DFT results

| Compound | Space group | System | experiment | Method | Result |
|---|---|---|---|---|---|
| tetragonal perovskite potassium niobate | - | [100] axis strained by +2.4%, remaining dimensions unchanged | - | HSE | calculated bandgap energy 2.8 eV |
| NbTa2VC4 | Pmm2, orthorhombic | - | - | r2SCAN+rVV10 | cell volume per atom 11 A^3/atom |
| ε-FeSi | P213 | - | - | PET-MAD-S 1.6 (machine-learned potential) | cell volume per atom 11 A^3/atom |
| body-centered cubic cobalt | - | - | saturation moment per atom 1.41 μB (bcc) | LDA | magnetic moment 1.6 μB per atom |
| Sc2O2Se | I4/mmm | - | - | GGA-PBE | mh* (harmonic average over directions) 0.501 m_0; Hill-averaged shear modulus GH 27.45 GPa; VRH-averaged elastic modulus E 75.26 GPa; C11 223.5 GPa; C12 58.70 GPa |
| ordered Sn0.5Si0.5O2 | C2, monoclinic | at p = 4 GPa | - | PET-OMat-S (machine-learned potential) | cell volume per atom 16 A^3/atom |
| body-centered cubic titanium | - | at p = 10 GPa | Ti (Im-3m) at ambient pressure: volume 17.68 Å³/atom (298 K, diffraction) | GGA-PBEsol | cell volume per atom 15 A^3/atom |
| Ti2CaBaO6 | Fm-3m, cubic | biaxially strained by +1% in the (110) plane | - | rigid-ion Morse (force field) | total energy per atom referenced to zero strain 2.623 meV per atom; mean in-plane normal stress in the tension-positive convention 3.406 GPa |
| ordered Hf0.5Zr0.5 | P-6m2, hexagonal | at p = 6 GPa | - | GGA-PBEsol | lattice parameter a 3.112 Å; c 4.997 Å; density 10.69 g/cc; average nearest-neighbor distance 3.078 Å; shortest Hf–neighbor distance in the first coordination shell 3.078 Å; distance from Hf to its farthest first-shell neighbor 3.112 Å |
| Ge5CSi10 | P1 | - | - | GFN1-xTB (tight binding) | electronic DOS in a window of about ±0.4 eV centered on the Fermi energy 0.278 states/eV per atom |
| Ti3SrBa2O9 | P-3m1, trigonal | -2% [11-20] uniaxial strain | - | MACE-MPA-0 (machine-learned potential) | cell volume per atom 13 A^3/atom |
| Li2TaVO6 | R3 | - | - | GGA-PBE | lowest zone-centre optic mode frequency (negative when imaginary) 150.2 cm⁻¹ |